Crystal; Symmetry; Case; Theory; Remark; Result; lab value
La3Ga2CrO9; C2; ion: O, by: vacancy, directions: 3; r²SCAN (on a learned potential's structures, which DFT didn't relax again where its forces were small, with any size correction from that potential's own relaxations); here with no correction for the supercell's size; Em (O vacancy, 3D) 0.54 eV; -
trigonal NiAlSi; P3m1; -; r2SCAN; -; "mass density 4.57 g/cm³; energy above the convex hull of competing phases 25 meV/atom; energy of cohesion 4.81 eV atom⁻¹; density of states at the Fermi level 0.31 per eV per atom"; -
orthorhombic Zr2AuGa; Amm2; neutral Ga-site vacancy; r2SCAN; -; net magnetic moment of the vacancy supercell relative to the pristine supercell 0.00 μB; -
monoclinic LiCdAlTe3; Cm; -; HSE06; -; net spin moment 0.00 μB per atom; -
CeThO4; P-3m1; (01-12) surface; r²SCAN+rVV10; -; surface formation energy 1.31 J/m^2; -
rhombohedral KBa3TaO6; R-3c; -; a learned potential, on slabs that it relaxed and DFT didn't; -; "Wulff-averaged surface energy from slabs optimized by a machine learning interatomic potential without DFT relaxation 0.91 J/m^2; fractional contribution of the dominant facet family to the Wulff surface area, using MLFF-relaxed rather than DFT-relaxed slabs 38 %; equilibrium morphology flatness from MLFF-optimised slabs without DFT re-optimisation 1; Wulff shape elongation (MLIP-relaxed slabs, no DFT relaxation) 1.09; ECS sphericity from MLFF-relaxed slabs without DFT relaxation 0.95"; -
cubic double perovskite strontium ferromolybdate; -; -; r2SCAN; -; "G-modulus 89 GPa; Young's modulus E 229 GPa"; -
Ba2La3As2S3; I4/mmm; -; r2SCAN; -; net spin moment 0.00 μB per atom; -
MnFeCoSi; F-43m; -; r2SCAN; -; net spin moment 1.00 μB per atom; saturation moment per atom 1.012 μB (5 K, SQUID magnetometry)
rhombohedral MoTe15O48; R-3; -; r²SCANh; -; atomic volume 11.4 Å^3/atom; -
rhombohedral GdMg7Hg24SbTe31; R3m; -; r²SCAN+rVV10; the magnetic order is undecided; net spin moment 0.11 μB per atom; -
WPt4; I4/m; -; r2SCAN; -; "⟨γ⟩_Wulff 2.13 J/m^2; ECS flatness 1; elongation of the equilibrium crystal shape 1.04; equilibrium morphology sphericity 0.93; E_form (5 nm NP) -0.014 eV atom⁻¹"; -
(0001) hexagonal Rb2Na surface; P63/mmc; -; r²SCAN+rVV10; -; surface formation energy 0.13 J/m^2; -
Rh6InAl4Sn; Immm; -; r2SCAN; -; atomic volume 14.5 Å^3/atom; -
InGa3(BO3)4; R-3; (01-18) surface; r²SCAN+rVV10; -; "CBM depth below vacuum (semi-local functional) 3.62 eV; ionisation energy I at the semilocal level 8.24 eV"; -
orthorhombic Sr2LaAlO5; Ima2; -; r2SCAN; -; atomic volume 14.4 Å^3/atom; -
TlAg47S24; Pm; (12-1) surface; r2SCAN; -; surface formation energy 0.39 J/m^2; -
hexagonal Ni6GeP2; P-62c; -; LDA; -; "mass density 8.36 g/cm³; energy above the convex hull of competing phases 10 meV/atom; density of states at the Fermi level 0.51 per eV per atom"; -
orthorhombic BiCuS2; Pnma; -; r2SCAN; -; optical dielectric constant calculated with r2SCAN 13.23; -
monoclinic La2CeYTi2O10; Pm; -; PBEsol; -; "G-modulus 56 GPa; Young's modulus E 147 GPa"; -
elpasolite Cs2NaBiBr6; -; -; r²SCAN+rVV10; -; "mass density 4.46 g/cm³; energy above the convex hull of competing phases 8 meV/atom; energy of cohesion 2.97 eV atom⁻¹"; -
Rb5Ce2GdS8; C2/m; (20-1) surface; r²SCAN+rVV10; -; surface formation energy 0.44 J/m^2; -
monoclinic Cs2MgSnS4; C2; -; r²SCAN+rVV10; -; incompressibility 16 GPa; -
ErPt; Cmcm; -; r²SCAN with the RPA's correction; -; RPA-corrected average energy of a set of vacancies 2.00 eV; -